DFT results

Q: What does PBEsol give for Cs$_{4}$TaNb$_{3}$N$_{8}$ (space group P-4, no. 81)?
A: The volume is 20.7 Å3/atom.

Q: What does PET-MAD-S 1.6 (machine-learned potential) give for ZnAlInS2Te2 (space group C2)?
A: The volume is 27.7 Å3/atom.

Task: estimate the r2SCAN result for LaY$_{2}$O$_{4}$ (space group Cmcm, no. 63) ((001) biaxial strain, ε = -1.5%).
Answer: volume 14.6 Å3/atom

Task: estimate the r2SCAN result for ScIn3S6 (space group R-3).
Answer: volume 22.0 Å3/atom

When MgCuSb (F-43m) is measured, the volume is 19.55 Å³/atom (diffraction).
Task: estimate the PET-OMat-S (machine-learned potential) result for half-Heusler MgCuSb (space group F-43m, no. 216).
Answer: volume 20.2 Å3/atom

Task: estimate the HSEsol result for La$_{3}$Au$_{2}$Si$_{4}$ (space group C2/m, no. 12).
Answer: volume 22.2 Å3/atom

Task: estimate the PBEsol result for Ti$_{2}$WMoCo$_{8}$ (space group P3m1, no. 156) (under an applied pressure of 3 GPa).
Answer: volume 11.6 Å3/atom

Task: estimate the EAM (force field) result for Au$_{7}$Ni$_{2}$ (space group P-31m, no. 162) (-1% uniaxial strain parallel to [1-100]).
Answer: volume 15.8 Å3/atom